DFT results

We ran HSE on KPbIrH6 (No. 216) and found that its calculated energy band gap is 3.09 eV.
We ran GFN1-xTB (tight binding) on Al5P2As3 (No. 119) and found that its incompressibility is 69 GPa.
We ran optPBE-vdW on SrCa2TeO6 (No. 148) and found that its c33 is 160.1 GPa, its c44 is 49.76 GPa, its isotropic Poisson ratio (VRH) is 0.275, its polycrystalline P-wave velocity is 6.191 km s⁻¹, its polycrystalline shear wave velocity is 3.452 km s⁻¹ and its Θ_D (elastic) is 466.3 K.
We ran r²SCAN on V2Cr2Mo (No. 38) and found that its ρ is 7.784 g/cc, its mean nearest-neighbour distance is 2.533 angstrom, its unit-cell parameter a is 4.180 angstrom, its unit-cell edge length b is 4.167 angstrom, its c lattice constant is 14.79 angstrom and its average distance d_avg from Cr to the 8 nearest atoms is 2.547 angstrom.
When K3TeH (No. 221) is calculated with r²SCAN, the formation enthalpy is -0.87 eV atom⁻¹.
When BAl4Sb5 (I-4) is calculated with DFT-LDA, the hole eff. mass (directional harmonic avg.) is 0.178 m₀.
When LuTlS2 (No. 166) is calculated with HSE, the calculated energy band gap is 1.78 eV.
When VAg3 (No. 221) is calculated with GGA-PBEsol, the V/N is 16.6 Å³/atom.
We ran GGA-PBEsol on LaNi2P2 (I4/mmm) (at 7.5 GPa) and found that its room-temperature resistivity is 18.8 uOhm cm. Measurements on LaNi2P2 (I4/mmm) at ambient pressure find a resistivity of 152 μΩ cm (polycrystal, 300 K, four-probe ac).
We ran PBEsol+DMFT on ZrTiPSe2 (No. 10) and found that its maximum long-time d-shell magnetic moment in the paramagnetic phase is 0.116 μB, its largest instantaneous d-electron local moment is 1.553 μB and its m*/m_band is 1.094.
We ran PBE0@PBE on MgGeAs2 (I-42d) (on the lattice of MgSiAs2) and found that its calculated energy band gap is 2.21 eV.
When Zn2LaInSi (No. 107) is calculated with SCAN, the electronic DOS in a window of about ±0.2 eV centered on the Fermi energy is 0.312 states/eV per atom.
When Al4Se3S (No. 8) is calculated with DFT-LDA (remark: doubtful), the electron effective mass m* is 0.40 m₀.
We ran HSE on rhombohedral Bi (R-3m) (remark: without LO-TO splitting) and found that its highest-frequency Γ mode without LO–TO splitting is 117 cm-1. Measurements on Bi (R-3m) find a highest zone-centre phonon of 90 cm⁻¹ (rhombohedral, single crystal, 300 K, Raman scattering).
When In2ScAlAs4 (No. 160) is calculated with PET-OMAD-S (machine-learned potential), the lowest zone-center optical phonon frequency (negative if imaginary) is 25.56 cm-1.
We ran rVV10 on stibnite antimony trisulfide (No. 62) (+2% uniaxial strain along [001], other dimensions held) and found that its energy relative to the unstrained structure is 1.430 meV/atom and its σ_uniaxial (tensile > 0) is 0.854 GPa.
We ran r²SCAN+D4 on Mg3ZnSe4 (No. 38) (+2% biaxial strain in the (010) plane) and found that its mean high-frequency relative permittivity is 4.531 and its n_avg (long-wavelength limit, mean over directions) is 2.129.
When TiTe2 (P63mc) is calculated with rMS-RPBEl, the electronic DOS in a window of about ±0.2 eV centered on the Fermi energy is 0.452 states/eV per atom.
When Al4AuCu (No. 97) is calculated with r²SCAN, the formation enthalpy is -0.17 eV atom⁻¹.
We ran r²SCAN on Ca2Rh3P (No. 166) and found that its room-temperature resistivity is 35.8 uOhm cm.
When TiFeB2 (Amm2) is calculated with WC, the net magnetization is 0.42 μB per atom.
When Ca3SSe2 (No. 164) is calculated with HSE06+BSE, the 589 nm refractive index with excitonic contributions included is 2.482.
When Hf2MoAg (Fm-3m) is calculated with GGA-PBEsol, the formation enthalpy is -0.06 eV atom⁻¹.
We ran HSE on beta-CoGa (+2% uniaxial strain along [001]) and found that its lowest zone-center optical phonon frequency (negative if imaginary) is 236.2 cm-1.